{"formula": "CdGaON", "sg": "Pca2₁, #29", "xc": "r2SCAN meta-GGA", "calculated band gap [eV]": 0.86}
{"formula": "ScIn₃S₆", "sg": "Pm, #6", "xc": "DD-r2SCANH with spin-orbit coupling", "calculated band gap [eV]": 2.60}
{"formula": "SrCaZn", "sg": "P4/nmm, #129", "xc": "r2SCAN meta-GGA", "calculated band gap [eV]": 0.00}
{"formula": "Cs₈MnAu₈I₁₅Br₈", "sg": "P1, #1", "xc": "HSE06 hybrid DFT", "calculated band gap [eV]": 0.00}
{"formula": "beta-GaSe", "sg": "P6₃/mmc, #194", "xc": "HSE06 hybrid DFT", "calculated band gap [eV]": 1.71, "experiment": "band gap = 1.92 eV (powder, diffuse reflectance)"}
{"formula": "Cd₂In₂O₅", "sg": "Ima2, #46", "xc": "HSE06 hybrid DFT", "calculated band gap [eV]": 1.27}
{"formula": "Ba₄Hf₃O₁₀", "sg": "I4/mmm, #139", "xc": "HSE06 hybrid DFT", "calculated band gap [eV]": 5.18}
{"formula": "Sb₁₇S₂₇", "sg": "P1, #1", "xc": "r2SCAN+rVV10", "calculated band gap [eV]": 0.00}
{"formula": "tetragonal spinel LiZnNbO₄", "xc": "HSE06 hybrid DFT", "calculated band gap [eV]": 4.60}
{"formula": "CaGe₄O₉", "sg": "P321, #150", "xc": "HSE06 hybrid DFT", "calculated band gap [eV]": 5.13}
{"formula": "Ba₃Ta₂O₇", "sg": "I4/mmm, #139", "xc": "HSE06 hybrid DFT", "calculated band gap [eV]": 0.00}
{"formula": "BiInSe3", "sg": "R3m", "xc": "r2SCAN+rVV10", "calculated band gap [eV]": 1.02, "experiment": "BiInSe3 (alloy, R-3m): band gap = 0.85 eV (film, optical)"}
{"formula": "CaNbO₄", "sg": "P-1, #2", "xc": "DD-r2SCANH with spin-orbit coupling", "calculated band gap [eV]": 5.94}
{"formula": "SnSi4Te4Se", "sg": "R3m", "xc": "vdW-DF-cx", "calculated band gap [eV]": 0.00}
{"formula": "Y₂Zn₁₅Ga₂", "sg": "R-3m, #166", "xc": "r2SCAN+rVV10", "calculated band gap [eV]": 0.00}
{"formula": "FeMoO₄", "sg": "P-1, #2", "xc": "HSE06 hybrid DFT", "calculated band gap [eV]": 1.89}
{"formula": "NbNiP", "sg": "Pnma, #62", "xc": "HSE06 hybrid DFT", "calculated band gap [eV]": 0.00}
{"formula": "MgCN3H3", "sg": "P63/m", "xc": "HSE06 hybrid DFT", "calculated band gap [eV]": 5.24}
{"formula": "Rh₄GaSi₃", "sg": "R3, #146", "xc": "r2SCAN meta-GGA", "calculated band gap [eV]": 0.00}
{"formula": "BaSnTeO₆", "sg": "P312, #149", "xc": "HSE06 hybrid DFT", "calculated band gap [eV]": 4.58}
{"formula": "ordered Mg₀.₀₆₂₅Cd₀.₆₈₇₅Zn₀.₂₅S", "sg": "I-42m, #121", "xc": "r2SCANh", "calculated band gap [eV]": 2.47}
{"formula": "ordered Mg₀.₁₂₅Zn₀.₈₇₅InAlO₄", "sg": "Fmm2, #42", "xc": "r2SCANh", "calculated band gap [eV]": 3.23}
{"formula": "BaMnO4", "sg": "Pnma", "xc": "r2SCAN+rVV10", "calculated band gap [eV]": 0.00}
{"formula": "Sr2In2O5", "sg": "Pnma", "xc": "HSE06 hybrid DFT", "calculated band gap [eV]": 2.35}
{"formula": "Sb₂S", "sg": "Pmmn, #59", "xc": "HSE06 hybrid DFT", "calculated band gap [eV]": 0.00}
{"formula": "SiSe₂", "sg": "Fdd2, #43", "xc": "r2SCAN+rVV10", "calculated band gap [eV]": 2.55, "experiment": "SiSe2 (phase not stated): band gap = 2.4 eV"}
{"formula": "A15 Mo₃Ir", "xc": "revTPSS", "calculated band gap [eV]": 0.00, "experiment": "band gap = 0 eV (a metal, no gap)"}
{"formula": "HfZr₂C₃", "sg": "P-3m1, #164", "xc": "DFT-LDA", "calculated band gap [eV]": 0.00}
{"formula": "NbVC", "sg": "P3m1, #156", "xc": "r2SCAN meta-GGA", "calculated band gap [eV]": 0.00}
{"formula": "LiGeAsTe", "sg": "Pca2₁, #29", "xc": "DD-r2SCANH with spin-orbit coupling", "calculated band gap [eV]": 1.49}
{"formula": "BiSc(BO₃)₂", "sg": "R-3, #148", "xc": "G0W0 with spin-orbit coupling", "calculated band gap [eV]": 5.21}
{"formula": "LaSe₂", "sg": "P2₁/c, #14", "xc": "HSE06 hybrid DFT", "calculated band gap [eV]": 0.68, "experiment": "LaSe2 (P21/c): band gap = 1.06 eV (film, optical transmission)"}